First-principles data

Q: What does DFT (PBEsol) give for V_Al× (site 2 of 6) in rhombohedral ordered Ga₀.₂₅Al₀.₇₅As [R3m] (48-atom cell, from the pure elements)?
A: The formation energy is 3.89 eV.

Q: What does hybrid DFT (HSE06) give for Cd_Si (next to 3 Co and 6 Ti) in hexagonal TiCoSi [P6̄2m] (1 in 9) (remark: doubtful: the average over energy may be far from the value at the Fermi level itself, and can even change the other way)?
A: The density of states within about 0.4 eV of the Fermi level is 0.352 states/eV per atom.

Task: estimate the DFT (r2SCAN) result for Fᵢ× in orthorhombic Li₄Mg₂SiGe [Cmm2] (32-atom cell).
Answer: largest shift of a host atom 0.707 Å

Task: estimate the TM result for orthorhombic Ta₂Mo₄BC₃ [Amm2].
Answer: density of states within about 0.4 eV of the Fermi level 0.538 states/eV per atom

Task: estimate the PET-OMat-S (machine-learned potential) result for the (110) surface of Ti3MnPd4 [P4/mmm] (4.4 Å film).
Answer: surface energy 1.61 J/m²

Task: estimate the hybrid DFT (HSE06) result for a (0001) slab of rhombohedral YLuO₃ [R3̄] (19.8 Å film).
Answer: surface energy 1.50 J/m²

Q: What does PBEsol+D3(BJ) give for a (101̄1) slab of rhombohedral KBS₂ [R3̄c] (10.7 Å film)?
A: The calculated smallest direct gap is 2.393 eV.

Q: What does DFT (r2SCAN) give for orthorhombic Ca₇Pd₂Au₂ [Imm2]?
A: The volume is 27.7 Å³ per atom.

Q: What does hybrid DFT (HSE06) give for a neutral Ag vacancy (5-fold site) in Sr2Ag3In4Sn [P-4m2] (30-atom cell)?
A: The density of states within about 0.4 eV of the Fermi level is 0.374 states/eV per atom.

Q: What does hybrid DFT (HSE06) give for Ru_Fe in trigonal Sr₃TiFe₂O₉ [P3̄m1] (1 in 6)?
A: The net spin moment of the cell is 24 μB and the largest spin moment on one atom is 4.035 μB.

Q: What does PET-OMAD-S (machine-learned potential) give for Ge_Al in rhombohedral Ca₄Zn₂Al [R3̄m] (1 in 4)?
A: The substitution energy is -0.85 eV.

In the lab, TlCr5S8 (C2/m) shows a = 17.767, b = 3.431, c = 8.594 Å (on the paper's own axes).
Q: What does DFT (r2SCAN) give for monoclinic TlCr₅S₈ [C2/m] (remark: not the ground state)?
A: The lattice constant a is 18.00 Å, the lattice constant b is 3.484 Å and the lattice constant c is 8.725 Å.

Task: estimate the PET-OMat-S (machine-learned potential) result for a (111) slab of cubic EuPd₃ [Pm3̄m] (9.5 Å film).
Answer: surface energy 0.91 J/m²

Q: What does hybrid DFT (HSE06) give for orthorhombic Mg₂Rh [Cmcm]?
A: The density of states within about 0.4 eV of the Fermi level is 0.234 states/eV per atom.

Q: What does r2SCAN+D3(BJ) give for hexagonal SnZnSe₂ [P6₃mc]?
A: The lattice constant a is 3.966 Å, the lattice constant c is 16.09 Å, the density is 5.183 g/cm³, the mean distance to the nearest neighbour is 2.544 Å and the mean spacing of the layers is 8.044 Å.

Q: What does PET-OMat-S (machine-learned potential) give for a (100) slab of tetragonal YRu₂GeSi [I4mm] (6.2 Å film)?
A: The surface energy is 2.01 J/m².